First-principles data

[r²SCAN+SOC] CdPd7 (space group No. 225): near-Fermi-level density of states (DOS, window half-width ≈ 0.2 eV) = 1.334 states/eV per atom
[DFT-r2SCAN] WC-type ZrS: unit-cell parameter a = 3.456 Å, lattice constant c = 3.462 Å, ρ = 5.718 g/cm³, average nearest-neighbor distance ⟨d_NN⟩ = 2.641 Å, minimum first-shell distance around S = 2.641 Å, d_max from S to its first coordination shell = 2.641 Å [experiment: a = 3.446, c = 3.445 Å (powder)]